Computed values

| Crystal | Space group | System | Method | Theoretical E<sub>g</sub>^dir [eV] | measured |
|---|---|---|---|---|---|
| alpha-quartz silica | P3<sub>1</sub>21, trigonal | uniaxial ε_[0001] = +3.6%, ε<sub>⊥</sub> = 0 | DFT-PBEsol | 5.889 | unstrained SiO2 (P42/mnm): optical gap = 8.75 eV (single crystal, 290 K, optical absorption threshold) |
| cadmium telluride | - | ε<sub>biax</sub> = +3.6% in the (001) plane | GW (G₀W₀@PBE) | 1.160 | unstrained CdTe (zincblende, F-43m): band gap = 1.56 eV (300 K) |
| B<sub>2</sub>AsBi | P-4m2, tetragonal | - | GW (G₀W₀@PBE) | 1.195 | - |
| CaMg2N2 | P-3m1 | -0.8% biaxial strain in the (0001) plane | DFT (LDA) | 2.483 | unstrained CaMg2N2 (trigonal P-3m1): band gap = 3.2 eV (powder, 300 K, diffuse reflectance) |
| Al<sub>3</sub>P<sub>2</sub>Sb | P3m1, trigonal | - | HSE06@PBE | 1.399 | - |
| ordered Sc<sub>0.5</sub>Al<sub>0.5</sub>N | P-4m2, tetragonal | ε<sub>biax</sub> = -2.4% in the (001) plane | DFT-PBEsol | 2.979 | - |
| monoclinic hafnium oxide | - | - | HSE06@PBE | 5.972 | smallest direct gap = 5.61 eV (monoclinic, powder, 300 K, diffuse reflectance) |
| α-cesium bifluoride | I4/mcm, tetragonal | - | DFT-PBE | 6.512 | - |